Task: estimate the derived from HSE06, and from the study of self-trapping (r2SCAN+rVV10, with the carrier's self-interaction removed), with any spin-orbit correction result for bismuth magnesium titanate (Bi₂MgTiO₆) (No. 14).
Answer: calculated conduction band minimum relative to the small hole polaron level, with any spin-orbit correction to Eg 2.03 eV

Task: estimate the a hydrogen-like model (on r2SCAN+rVV10's band mass) result for a P_{S} center in orthorhombic germanium monosulfide (No. 62) (remark: a hydrogen-like estimate).
Answer: acceptor ionization energy 0.05 eV and distance of the deepest charge transition level from the closer band edge 0.05 eV

Q: What does r2SCAN+rVV10 give for Sm3ThAs4 (Cmmm)?
A: The density is 7.79 g/cm³, the decomposition energy (negative if stable) is 0 meV/atom and the density of states at the Fermi energy is 0.23 per eV per atom.

Task: estimate the HSE06 result for AgPtPS2 (P21/c).
Answer: calculated band gap 2.40 eV

Q: What does r2SCAN give for La₂Pd₂Al (No. 15)?
A: The density is 7.40 g/cm³, the decomposition energy (negative if stable) is 16 meV/atom, the cohesive energy per atom is 4.76 eV per atom and the density of states at the Fermi energy is 0.64 per eV per atom.

Task: estimate the r2SCAN+U result for the (021) face of Cu₂VO₃(AsO₄) (No. 8) (remark: may be polar).
Answer: E_surf 0.60 J/m2

Task: estimate the r2SCAN+U result for Ni₇O₈ (No. 225) (element: Li).
Answer: average binding energy of interstitial Li 3.20 eV, average lithium insertion voltage 3.20 V, ΔV/V0 on Li insertion 0.7 % and E_hull of the Li-filled phase (that phase excluded from the hull) 10 meV/atom

Q: What does HSE06 give for Zr2(CN2)N2 (P-3m1)?
A: The calculated smallest direct gap is 3.40 eV and the calculated Eg (with SOC) is 3.04 eV.

Task: estimate the HSE06 result for Ag2CdSnS4 (Pm).
Answer: calculated smallest direct gap 0.42 eV

Task: estimate the r2SCAN result for Ni₃RuSi₄ (No. 6).
Answer: calculated band gap 0.00 eV

Task: estimate the r2SCAN+rVV10 result for Li2HgSnTe4 (I-42m).
Answer: density 5.43 g/cm³, decomposition energy (negative if stable) 7 meV/atom and cohesive energy per atom 2.73 eV per atom

Task: estimate the r2SCAN result for Mg₂Si₂AsP₃ (No. 5).
Answer: density 2.64 g/cm³, decomposition energy (negative if stable) 3 meV/atom and cohesive energy per atom 3.72 eV per atom

Task: estimate the r2SCAN result for Y₂Ni₅Cu₅ (No. 47).
Answer: V/N 13.8 Å^3/atom

Q: What does r2SCANh give for chalcopyrite silver gallium selenide (No. 122)?
A: The calculated smallest direct gap is 1.46 eV, the density is 5.62 g/cm³ and the decomposition energy (negative if stable) is -55 meV/atom.
In the lab, AgGaSe2 (I-42d) shows a band gap of 1.8 eV (chalcopyrite, 298 K) and a density of 5.71 g/cm³ (single crystal).

Task: estimate the r2SCAN result for the (001) surface of Cu2CdSiSe4 (I-42m) (remark: on (001), C next to Cu, H to Cu and Se).
Answer: E_ads(dissociated CH₄, adjacent fragments, r2SCAN) 2.02 eV

Q: What does r2SCAN+rVV10 give for BaMgGe (P4/nmm)?
A: The V/N is 28.3 Å^3/atom.
When it is measured, the volume is 28.42 Å³/atom (diffraction).

Q: What does r2SCAN+rVV10 give for white phosphorus (No. 2)?
A: The magnetization M is 0.00 μB per atom.

Task: estimate the r2SCAN result for an Oᵢ center in ordered Cd₀.₂₅Zn₀.₇₅Se (No. 215).
Answer: O binding energy (one added atom) -0.11 eV, relaxation volume Ω_rel of an interstitial oxygen atom 11.1 Å3 and change in the cell's net magnetic moment due to a single oxygen interstitial 0.00 μB

Q: What does r2SCAN give for Y₄AgSe₃ (No. 65)?
A: The bulk modulus B is 74 GPa.

Task: estimate the an estimate of Ce³⁺'s light (r2SCAN+U ΔSCF and a learned potential's force constants) result for RaLaAlO₄ (No. 19).
Answer: estimated ΔE_Stokes(Ce³⁺) 0.28 eV and est. emission FWHM per band (Ce³⁺ doublet, 300 K) 213 meV

Q: What does r2SCAN+U give for Mg24HgZn4Ni3O32 (I4/mmm)?
A: The heat of formation is -2.59 eV per atom.

Q: What does r2SCAN give for thorium oxysulfide (ThOS) (No. 129)?
A: The density is 8.68 g/cm³, the decomposition energy (negative if stable) is -103 meV/atom and the cohesive energy per atom is 7.25 eV per atom.
When it is measured, the density is 8.78 g/cm³ (tetragonal).

Task: estimate the r2SCAN result for Zr2Fe3Al (P63/mmc).
Answer: heat of formation -0.31 eV per atom

Task: estimate the r2SCAN result for La2In3Sn3 (P4mm).
Answer: V/N 27.5 Å^3/atom